{"compound": "Li6CoCl8", "space_group": "Fm-3m", "system": "-0.8% biaxial strain in the (111) plane", "method": "r²SCAN", "magnetic moment per atom [μB per atom]": 0.20}
{"compound": "La3Mn2Co7Ga6", "space_group": "Cmmm", "method": "PBE", "magnetic moment per atom [μB per atom]": 0.42}
{"compound": "LaTiO₂Te", "space_group": "P4/mmm, #123", "method": "LAK", "remark": "doubtful", "magnetic moment per atom [μB per atom]": 0.11}
{"compound": "CdCu2O3", "space_group": "I-4m2", "method": "PBE", "magnetic moment per atom [μB per atom]": 0.32}
{"compound": "K₂MoCl₆", "space_group": "Fm3̄m, #225", "system": "+0.75% biaxial strain in the (111) plane", "method": "PBEsol", "magnetic moment per atom [μB per atom]": 0.22}
{"compound": "rutile FeF2", "space_group": "P42/mnm", "method": "PBE0", "magnetic moment per atom [μB per atom]": 0.00, "experiment": "FeF2 (amorphous): saturation moment per atom = 1.3 μB (film, approximate; saturated at high field, below 21 K, magnetization)"}
{"compound": "Fe2InO4", "space_group": "R-3m", "system": "spins ferromagnetic", "method": "PBE", "magnetic moment per atom [μB per atom]": 1.29}
{"compound": "AgNiF₄", "space_group": "P2₁/c, #14", "method": "PBE+U", "magnetic moment per atom [μB per atom]": 0.17}
{"compound": "L11 NiCu", "space_group": "R3̄m, #166", "system": "+2% biaxial strain in the (0001) plane", "method": "TPSS", "remark": "doubtful", "magnetic moment per atom [μB per atom]": 0.07}
{"compound": "CoNi₂Cu₂", "space_group": "R3̄m, #166", "system": "-1% biaxial strain in the (0001) plane", "method": "PBEsol", "magnetic moment per atom [μB per atom]": 0.53}
{"compound": "RbLi7Mn2O6", "space_group": "C2/m", "method": "PBE+U", "magnetic moment per atom [μB per atom]": 0.00}
{"compound": "Co₃Fe", "space_group": "P3̄m1, #164", "system": "on the lattice of Co3Al", "method": "PBEsol", "magnetic moment per atom [μB per atom]": 1.86}
{"compound": "antiperovskite Co3SnC", "space_group": "Pm-3m", "method": "PBEsol", "magnetic moment per atom [μB per atom]": 0.28}
{"compound": "rutile CoF₂", "system": "-1.5% biaxial strain in the (001) plane", "method": "PBEsol", "magnetic moment per atom [μB per atom]": 0.00}
{"compound": "Eu2Si5N8", "space_group": "Pmn21", "method": "PBE+U", "magnetic moment per atom [μB per atom]": 0.93}
{"compound": "Fe2AlB2", "space_group": "Cmmm", "method": "r²SCAN", "magnetic moment per atom [μB per atom]": 0.60, "experiment": "saturation moment per atom = 0.5 μB (orthorhombic AlFe2B2 type, powder, SQUID magnetometry)"}